DFT results

SrAgVF6 (space group P-31c)
functional: PBE+U
net magnetization: 0.22 Bohr magnetons per atom

Zr3VO8 (space group Pm-3m), at 4 gigapascals
functional: DFT-r2SCAN
net magnetization: 0.08 Bohr magnetons per atom

Ni7Au (space group Fm-3m)
functional: AM05
remark: doubtful
net magnetization: 0.49 Bohr magnetons per atom

FeRu (space group Pm-3m)
functional: DFT-r2SCAN
net magnetization: 0.00 Bohr magnetons per atom

PbTi2NbO6 (space group R32)
functional: vdW-DF-C09
net magnetization: 0.00 Bohr magnetons per atom

Mg3FeTe4 (space group P-4m2), +2.4% (110) biaxial strain
functional: DFT (LDA)
net magnetization: 0.00 Bohr magnetons per atom

Gd2Pt6Al3 (space group R-3c)
functional: PBE+U
net magnetization: 1.30 Bohr magnetons per atom

KTiSe2 (space group R3m), -3% biaxial strain in the (0001) plane
functional: AM05
net magnetization: 0.00 Bohr magnetons per atom

Mn3Co3GaGe (space group P4mm)
functional: DFT-r2SCAN
net magnetization: 1.58 Bohr magnetons per atom

NiP2O6 (space group P-31m)
functional: WC
remark: not the ground state
net magnetization: 0.22 Bohr magnetons per atom

Sr2RuNbO6 (space group P4/mmm)
functional: PW91
net magnetization: 0.12 Bohr magnetons per atom

CoCd3O4 (space group Pm)
functional: DFT-r2SCAN
net magnetization: 0.00 Bohr magnetons per atom

NiPt (space group R-3m)
functional: AM05
net magnetization: 0.47 Bohr magnetons per atom
measured: Ni0.5Pt0.5 (alloy, Fm-3m): saturation moment per atom 0.22 μB (average moment per atom)

RuMn3O8 (space group Pm), ε = +1.6% along [100], all other strain components zero
functional: MS2
remark: not the ground state
net magnetization: 0.75 Bohr magnetons per atom

TiZr2VN4 (space group P4mm)
functional: DFT (LDA)
net magnetization: 0.08 Bohr magnetons per atom

Cr2AgTe4 (space group Fd-3m), +1% (001) biaxial strain
functional: DFT-PBEsol
net magnetization: 0.78 Bohr magnetons per atom

CrTiCN (space group Cm), -1.5% (001) biaxial strain
functional: DFT-PBEsol
net magnetization: 0.00 Bohr magnetons per atom

CdCl2-type nickel diiodide
functional: r²SCAN+rVV10
net magnetization: 0.00 Bohr magnetons per atom

PbMnCO4 (space group Pnma)
functional: PBE+U
net magnetization: 0.00 Bohr magnetons per atom

MnFeNi2 (space group P4/mmm), -3% biaxial strain in the (001) plane, other dimensions held
functional: DFT-r2SCAN
net magnetization: 0.00 Bohr magnetons per atom

rock-salt ErSb (space group Fm-3m), -1% biaxial strain in the (111) plane
functional: DFT (LDA)
net magnetization: 1.32 Bohr magnetons per atom

Co3Ir (space group Pmm2)
functional: DFT (LDA)
net magnetization: 1.18 Bohr magnetons per atom

ScCrMn (space group Amm2)
functional: DFT-PBE
net magnetization: 0.00 Bohr magnetons per atom

L10 MnNi (space group P4/mmm), at 9 GPa
functional: DFT-PBEsol
net magnetization: 0.00 Bohr magnetons per atom